Cs2CuCl4 (Pnma) was studied in vdW-DF2, where its enthalpy of formation equals -1.67 eV/atom.

Within vdW-DF-cx, CsCl-type ZrIr is found to have an enthalpy of formation of -0.79 eV/atom.

orthorhombic SiS2 was studied in vdW-DF3-opt2, where its enthalpy of formation equals -0.65 eV/atom. Experiment gives it a formation enthalpy of -250 kJ/mol (298 K, thermochemical tables).

layered perovskite Sr2RuO4 (I4/mmm) was studied in vdW-DF-cx, where its enthalpy of formation equals -2.26 eV/atom.

CaAl4O7 (C2/c) was studied in r²SCAN+D4, where its enthalpy of formation equals -3.35 eV/atom. As measured, it has a formation enthalpy of -950.7 kcal/mol (298 K).

Within HSE06, corrected for spin-orbit coupling, CsYTe3O8 (R-3) is found to have an enthalpy of formation of -1.67 eV/atom.

Within r²SCANh, NaSmP2S6 (P21/c) is found to have an enthalpy of formation of -1.13 eV/atom.

haydeeite (Cu3Mg(OH)6Cl2) was studied in MS2, where its enthalpy of formation equals -1.10 eV/atom.